Computed values

* wurtzite cadmium sulfide: PET-OMat-S (machine-learned potential) frequency of the lowest Γ-point optical mode (negative values denote imaginary frequencies) 44.14 cm⁻¹
* In2AlAs3 [C222]: DFT-PBEsol V/N 26.2 A^3/atom
* Ag2PtF6 [P-3m1]: PET-MAD-S 1.6+D3(BJ) (machine-learned potential) (remark: without LO-TO splitting) highest-frequency Γ mode without LO–TO splitting 573 cm⁻¹
* pyrite-type magnesium ditelluride, (111) in-plane biaxial strain of +3%: DFT (r2SCAN) (remark: doubtful) hole conductivity effective mass (directional harmonic mean) 0.593 mₑ
* Ba2GdBiO6 [Fm-3m, no. 225]: PBE+U V/N 16.8 A^3/atom
* VSnS2Se2 [P3m1]: DFT-PBEsol net magnetic moment μ 0.17 Bohr magnetons per atom
* AlCu [R-3m, no. 166]: DFT-PBEsol DOS near EF (about ±0.2 eV) 0.309 states/eV per atom, Fermi velocity averaged over the Fermi surface 9.629 10⁵ m/s, energy relative to the P-1 phase 112.9 meV/atom
* chalcopyrite NaPN2 [I-42d, no. 122], -2.4% biaxial strain in (001), no Poisson relaxation: DFT-PBEsol effective mass of electrons 0.77 mₑ
* Sr2WO5 [Pnma, no. 62], +3% biaxial strain in (001), no Poisson relaxation: DFT-PBE avg. NN distance rNN 2.074 Å, shortest O nearest-neighbour distance 1.850 Å, maximum distance from O to its first-shell neighbors 2.129 Å
* SrAl2HfO6 [P4/mmm, no. 123]: DFT-PBE bulk modulus 192 GPa
* wurtzite GaSb [P63mc], -2.4% uniaxial strain along [11-20]: DFT-PBEsol (remark: without LO-TO splitting) highest-frequency Γ mode without LO–TO splitting 226 cm⁻¹ [measured: unstrained GaSb (zinc blende, F-43m): highest zone-centre phonon = 225.6 cm⁻¹ (Raman scattering)]
* PbSn2O3 [P4/nmm], -1.5% uniaxial strain along [001]: rev-vdW-DF2 cell parameter a 3.905 Å, lattice constant c 14.65 Å, density ρ 7.326 g cm⁻³, avg. NN distance rNN 2.267 Å, shortest O nearest-neighbour distance 2.257 Å, maximum distance from O to its first-shell neighbors 2.314 Å